Calculated properties

Measurements on SnSb (Fm-3m) find a volume of 28.79 Å³/atom (diffraction). rock-salt SnSb (Fm-3m) was studied in r²SCAN+rVV10, where its volume equals 28.4 Å³/atom.
Within DFT-r2SCAN, La2ReO5 (I4/m) (NM calculation) is found to have a volume of 15.1 Å³/atom.
Ti5Mn2In3 (P4/mmm) was studied in DFT-r2SCAN, where its volume equals 17.2 Å³/atom.
Within DFT-r2SCAN, Sc7Ni3P3S5 (R3m) is found to have a volume of 16.9 Å³/atom.
Rb2BaTe2O8 (P-1) was studied in DFT-r2SCAN, where its volume equals 19.3 Å³/atom.
Nb8Fe7IrSb8 (Imm2) was studied in DFT-r2SCAN, where its volume equals 17.8 Å³/atom.
Within DFT-r2SCAN, TaMoC (P4/nmm) is found to have a volume of 12.7 Å³/atom.
Within DFT-r2SCAN, Mn2Ti3N5 (P4/mmm) is found to have a volume of 12.5 Å³/atom.
In experiments on Ca2SiO4 (P21/c), the volume is 12.32 Å³/atom (diffraction). Within DFT-r2SCAN, K2NiF4-type calcium orthosilicate is found to have a volume of 10.6 Å³/atom.
Within DFT-r2SCAN, BaPbZr2O6 (R3) is found to have a volume of 14.8 Å³/atom.
Within DFT-r2SCAN, Ta3Nb2Ir15 (P4/mmm) is found to have a volume of 14.8 Å³/atom.
Within r²SCAN+rVV10, Nb2SeS2 (C2/c) is found to have a volume of 19.1 Å³/atom.